First-principles data

BaLi2MgO8P2 in #147
functional: r2SCAN meta-GGA
computed E_gap: 6.81 eV

Ag2KPS3Se in #8
functional: HSE06 hybrid DFT
computed E_gap: 2.01 eV

CsCu5S3 in Pmma
functional: HSE06 hybrid DFT
computed E_gap: 1.24 eV
experimental value: band gap = 1.41 eV (UV-vis diffuse reflectance)

Br6InRbU in #163
functional: r²SCAN+U
computed E_gap: 1.40 eV